Simulation summary

Crystal  Symmetry  Case  Functional  Remark  Result  lab value
Ga1 Li1 S2  #122  -  HSEsol  -  calculated band gap 4.26 eV  Ga1 Li1 S2 (Pna21): band gap 4.15 eV
ordered AlP<sub>0.6</sub>As<sub>0.4</sub>  #5  -  r2SCAN  -  volume 21.4 Å³ per atom  -
Pb3MgSe2Te2  R3m  -1% biaxial strain in the (10-10) plane  r2SCAN  without LO-TO splitting  highest zone-center phonon 215 cm⁻¹  -
smithsonite (ZnCO<sub>3</sub>)  -  at 6 GPa  PET-MAD-S 1.6 (machine-learned potential)  -  mean lattice thermal conductivity at 300 K 7.683 W/(m K); lattice thermal conductivity across the c axis at 300 K 7.381 W/(m K); lattice thermal conductivity along the c axis at 300 K 8.289 W/(m K); mean lattice thermal conductivity at 300 K with a single isotope of each element 7.835 W/(m K)  ZnCO3 (R-3c): thermal conductivity 3.31 W/(m K) (polycrystal, 99% dense, 308 K, measured on a machined disk), thermal conductivity 3.47 W/(m K) (polycrystal, 308 K, Birch-type apparatus on machined disks); ZnCO3 (smithsonite, R-3c) at ambient pressure: thermal conductivity 2.56 W/(m K) (298 K)
Al1 Ir2 Mo1  #123  -  PBEsol  -  bulk modulus 290 GPa  -
Nb3VPt6Zn2  I4mm  -  PBEsol  -  density of states within about 0.4 eV of the Fermi level 0.538 states/eV per atom; shear modulus (Hill average) 109.5 GPa; Young's modulus (Hill average) 284.1 GPa; highest zone-centre vibration of the computed cell 255.8 cm⁻¹; energy of mixing from V2Pt3Zn and Nb2Pt3Zn in the P4/mmm structure 7.156 meV/atom; Poisson's ratio (Hill average) 0.297  -
As1 Sc1 Te1 Y1  #160  -  PET-OMat-S (machine-learned potential)  without LO-TO splitting  highest zone-center phonon 231 cm⁻¹  -
Ba1 Hf1 La1 O6 Sc1  #146  -  LDA  -  hole mass (harmonic mean over directions) 2.097 m_e  -
Li1 Mg1 O4 V1  #63  -  r2SCAN  -  volume 10.7 Å³ per atom  volume 10.80 Å³/atom (293 K, diffraction)
Al1 Nb1 O4  #216  -  LDA  -  bulk modulus 97 GPa  -
Y6BiO12  R-3  -3% biaxial strain in the (11-20) plane  PBEsol  -  density of states within about 0.4 eV of the Fermi level 0.533 states/eV per atom; energy relative to the unstrained cell 19.44 meV/atom; mean in-plane stress, positive in tension -7.815 GPa  -
Cu1 Ni2 Pd1  #10  -  r2SCAN  -  density 9.930 g/cm³; mean distance to the nearest neighbour 2.560 Å; mean distance from Pd to its 12 nearest neighbours 2.571 Å; mean distance from Cu to its 12 nearest neighbours 2.571 Å  -
ordered K<sub>0.25</sub>Rb<sub>0.75</sub>SrBi  #107  +1.2% biaxial strain in the (001) plane  r2SCAN  -  lowest optical phonon at the zone centre (negative if imaginary) 21.49 cm⁻¹  -
LiNbRhTl  F-43m  -  r2SCAN  -  electron effective mass 0.36 electron masses  -
ordered Y<sub>2</sub>Si<sub>0.5</sub>Ge<sub>1.5</sub>O<sub>7</sub>  #6  -  SOGGA11  -  electron effective mass 0.71 electron masses  -
ordered ZnS<sub>0.5</sub>Se<sub>0.25</sub>Te<sub>0.25</sub>  #121  -  vdW-DF-C09  -  calculated smallest direct gap 1.353 eV  -
ordered Cd<sub>0.75</sub>Hg<sub>0.25</sub>S<sub>0.25</sub>Te<sub>0.75</sub>  #156  -  Stillinger-Weber (force field)  without LO-TO splitting  highest zone-center phonon 334 cm⁻¹  -
Al1 Ge2 Sb1  #122  +1.6% biaxial strain in the (001) plane, other dimensions held  CHGNet 0.3.0 (machine-learned potential)  doubtful: it relaxed to a cell whose proportions differ from the given one's by over 8%  lowest optical phonon at the zone centre (negative if imaginary) 25.88 cm⁻¹  -
Cd2SSe  Pmm2  -  r2SCAN  -  density 5.151 g/cm³; mean distance to the nearest neighbour 2.587 Å; lattice constant a 4.249 Å; lattice constant b 4.249 Å; lattice constant c 17.99 Å; mean distance from the Cd site to its 4 nearest neighbours 2.601 Å  -
Co2 Mo1 Ti1  #65  -  MACE-MPA-0 (machine-learned potential)  without LO-TO splitting  highest zone-center phonon 239 cm⁻¹  -
BaAg2Se2  P-3m1  -  rSCAN  -  calculated smallest direct gap 1.021 eV  -
Al4N3Sb  Pmm2  on the lattice of Al4N3As  PBEsol  without LO-TO splitting  highest zone-center phonon 722 cm⁻¹  -
Al5 Ga1 N6  #157  -  r2SCAN  -  electron effective mass 0.30 electron masses  -
N5 Ta2 W3  #187  -  r2SCAN  -  lattice constant a 2.893 Å; lattice constant c 14.36 Å; density 15.68 g/cm³; mean distance to the nearest neighbour 2.197 Å  -